Computed values

optB88-vdW gives MgLaAgPb$_{2}$ (I-4m2) a volume of 27.8 Å³/atom.
DFT (r2SCAN) predicts that LuScSi (I4/mmm) (-3% equibiaxial strain in (001)) has a lattice constant a of 4.035 Å, a lattice constant c of 15.27 Å, a density of 6.624 g/cm³, a mean distance to the nearest neighbour of 2.866 Å, a shortest distance from Sc to its first shell of neighbours of 2.848 Å and a longest distance from Sc to its first shell of neighbours of 2.853 Å.
optPBE-vdW gives Hf$_{3}$B$_{2}$N (P-3m1) a density of states within about 0.2 eV of the Fermi level of 0.273 states/eV per atom.
Experiment gives In3Al2P5 (alloy, P63mc) a band gap of 2.23 eV (nanostructure, 300 K, photoluminescence). hybrid DFT (HSE06) gives In$_{3}$Al$_{2}$P$_{5}$ (C2/m) a calculated band gap of 0.00 eV.
hybrid DFT (HSE06) predicts that Pb$_{3}$SnS$_{2}$Se$_{2}$ (Pmm2) (uniaxially strained by +1.5% along [100]) has a calculated band gap of 0.40 eV.
DFT (r2SCAN) gives WMoIrCu (Pmm2) a density of states within about 0.2 eV of the Fermi level of 0.637 states/eV per atom and a mean Fermi velocity of 4.292 10⁵ m/s.
DFT (PBEsol) predicts that Mo$_{2}$NiCo (P4/mmm) (constrained to the Mo$_{2}$RhCo lattice) has a net magnetic moment of 0.13 μB/atom.
DFT (PBEsol) gives Be$_{2}$Sn$_{2}$P$_{3}$Sb (C2) (constrained to the Be$_{2}$Sn$_{2}$P$_{3}$As lattice) a shear modulus (Hill average) of 46.28 GPa, a Young's modulus (Hill average) of 118.2 GPa, a Poisson's ratio (Hill average) of 0.277, a longitudinal speed of sound in a polycrystal of 5.558 km/s, a transverse speed of sound in a polycrystal of 3.086 km/s and an elastic Debye temperature of 376.5 K.
r²SCAN+D3(BJ) gives Pt3NiS8 (R-3m) (+2.4% biaxial strain in the (10-10) plane, other dimensions held) a calculated band gap of 0.33 eV.
DFT (r2SCAN) gives Sn3Ge12Pb (P3m1) (+1% uniaxial strain along [11-20]) a mean transverse strain of -0.226 %.
hybrid DFT (HSE06) gives Ga$_{3}$AlN$_{2}$P$_{2}$ (Pm) a calculated band gap of 1.06 eV.
DFT (PBEsol) predicts that KTlCl4 (I41/a) (+4.5% biaxial strain in the (100) plane) has a calculated band gap of 2.24 eV.
optPBE-vdW predicts that Cr$_{6}$CoRh (P-4m2) (remark: doubtful: it includes the strain energy of another functional's geometry) has a formation energy of 0.08 eV/atom.
rigid-ion Morse (force field) predicts that zinc aluminate spinel (Fd-3m) (+2.4% equibiaxial strain in (111)) has an energy relative to the unstrained cell of 14.09 meV/atom and a mean in-plane stress, positive in tension of 9.789 GPa.
WC predicts that Ti$_{5}$Pd (P4/mmm) (uniaxially strained by +1.6% along [001]) has a density of states within about 0.2 eV of the Fermi level of 1.284 states/eV per atom.
mBEEF predicts that Ir$_{2}$AgCuAl$_{2}$ (P4mm) has a density of states within about 0.4 eV of the Fermi level of 0.520 states/eV per atom.
PET-OMat-S (machine-learned potential) predicts that Sc$_{4}$As$_{2}$SbSe (P2/m) (+1.2% equibiaxial strain in (001)) has an energy relative to the unstrained cell of 2.398 meV/atom and a mean in-plane stress, positive in tension of 1.475 GPa.
Measurements on MoN (P63mc) at ambient pressure find a volume of 10.01 Å³/atom (diffraction). MS0 gives NiAs-type molybdenum mononitride (P6$_{3}$/mmc) (under 1.5 GPa pressure) a volume of 9.9 Å³/atom.
DFT (r2SCAN) gives IrCo$_{3}$Ni$_{4}$Ge$_{4}$ (P3m1) a calculated band gap of 0.00 eV.
BLYP gives Zr$_{3}$MnAl$_{3}$Si$_{2}$ (P-62m) a density of states within about 0.2 eV of the Fermi level of 0.482 states/eV per atom.
DFT (r2SCAN) gives Ti$_{2}$VIr$_{2}$CoAl$_{2}$ (I222) a density of 9.566 g/cm³, a mean distance to the nearest neighbour of 2.590 Å, a lattice constant a of 6.018 Å, a lattice constant b of 6.103 Å and a lattice constant c of 12.17 Å.
DFT (r2SCAN) predicts that La$_{4}$NiO$_{8}$ (Cmmm) (sheared by +4.5% between the [010] and [001] axes) has a mean distance to the nearest neighbour of 2.080 Å, a shortest distance from Ni to its first shell of neighbours of 1.828 Å and a longest distance from Ni to its first shell of neighbours of 1.999 Å.
SevenNet-0 (machine-learned potential) gives Sc$_{2}$W$_{2}$BC$_{2}$ (P1) a formation energy of -0.38 eV/atom.
In experiments on FeAs (Pnma), the density is 7.83 g/cm³ (298 K). DFT (r2SCAN) predicts that iron monoarsenide (I4$_{1}$md) has a density of 7.334 g/cm³, a mean distance to the nearest neighbour of 2.478 Å, a lattice constant a of 3.249 Å, a lattice constant c of 11.22 Å and a mean distance from the Fe site to its 6 nearest neighbours of 2.479 Å.
HISS predicts that IrCo2AgAl4 (R-3m) has a density of states within about 0.2 eV of the Fermi level of 0.473 states/eV per atom.
hybrid DFT (HSE06) gives In2SnF4 (I4/mmm) a calculated smallest direct gap of 2.736 eV and a median energy of the optical transitions of 4.594 eV.
Measurements on WCo3 (P63/mmc) find a volume of 11.69 Å³/atom (diffraction). rVV10 gives WCo$_{3}$ (P-6m2) a volume of 12.6 Å³/atom.
PET-OMAD-S+D3(BJ) (machine-learned potential) gives Al$_{3}$B$_{4}$P$_{5}$As$_{2}$ (Imm2) (+0.75% equibiaxial strain in (010)) an energy relative to the unstrained cell of 1.401 meV/atom and a mean in-plane stress, positive in tension of 1.955 GPa.
DFT (r2SCAN) predicts that Pd$_{2}$AgCu$_{2}$In (P-6m2) (under 4 GPa pressure) has a density of states within about 0.2 eV of the Fermi level of 0.337 states/eV per atom.
hybrid DFT (HSE06) predicts that Ba$_{4}$Mg$_{3}$Zn (P4/mmm) has a density of states within about 0.2 eV of the Fermi level of 0.787 states/eV per atom, a shear modulus (Hill average) of 12.79 GPa, a Young's modulus (Hill average) of 30.65 GPa, an elastic constant C11 of 28.25 GPa, an elastic constant C12 of 9.96 GPa and an elastic constant C13 of 11.96 GPa.
MACE-MPA-0 (machine-learned potential) predicts that HfPdFeGa (F-43m) (remark: not the ground state) has a lowest optical phonon at the zone centre (negative if imaginary) of 115.5 cm⁻¹.
DFT (r2SCAN) predicts that LiVRuSi (F-43m) has an elastic constant C44 of 139.1 GPa, a Poisson's ratio (Hill average) of 0.276, a longitudinal speed of sound in a polycrystal of 7.193 km/s, a transverse speed of sound in a polycrystal of 3.998 km/s and an elastic Debye temperature of 572.0 K.